Simulation summary

Calculations on FeO(SO4) (C2/c) with DFT-r2SCAN yield a cell volume per atom of 11.6 Å3/atom.
With r2SCAN+U, we obtain for VMoCl4F2 (C2/m) a cell volume per atom of 21.6 Å3/atom.
Calculations on Fe2NBr3 (C2/m) with r2SCAN+U+rVV10 yield a cell volume per atom of 25.5 Å3/atom.
With DFT-r2SCAN, we obtain for Fe2BeB2 (P4/mbm) a cell volume per atom of 7.8 Å3/atom.
Experiment gives LiBO2 (P21/c) a volume of 9.26 Å³/atom (diffraction). With DFT-r2SCAN, we obtain for LiBO2 (Cc) a cell volume per atom of 7.2 Å3/atom.
With DFT-r2SCAN, we obtain for La2Y4NiAl2 (Immm) a cell volume per atom of 28.2 Å3/atom.
Experiment gives ZnF2 (P42/mnm) a volume of 11.55 Å³/atom (diffraction). Calculations on ZnF2 (I-42d) with DFT-r2SCAN yield a cell volume per atom of 23.4 Å3/atom.
In experiments on GdLu3S6 (P21/m), the volume is 22.55 Å³/atom (diffraction). Calculations on GdLu3S6 (P21/m) with r2SCAN+rVV10 yield a cell volume per atom of 21.9 Å3/atom.
With DFT-r2SCAN, we obtain for HfNbB3 (Cmcm) a cell volume per atom of 10.5 Å3/atom.
Calculations on FeNbI6 (C2) with r2SCAN+U yield a cell volume per atom of 34.6 Å3/atom.
With r2SCAN+U, we obtain for KCoF4 (Cmc21) a cell volume per atom of 14.4 Å3/atom.
With DFT-r2SCAN, we obtain for Cs3NiO3 (Amm2) a cell volume per atom of 24.9 Å3/atom.
Calculations on Li2Zn3S4 (P-43m) with DFT-PBE yield a cell volume per atom of 18.9 Å3/atom.
With DFT-r2SCAN, we obtain for ScMn4Be8 (I4/mmm) a cell volume per atom of 10.3 Å3/atom.
As measured, MnO2 (P42/mnm) has a volume of 9.21 Å³/atom (diffraction). With r2SCAN+rVV10, we obtain for MnO2 (Pmmn) a cell volume per atom of 10.1 Å3/atom.
Calculations on Rb2HfI6 (P-3m1) with r2SCAN+rVV10 yield a cell volume per atom of 41.6 Å3/atom.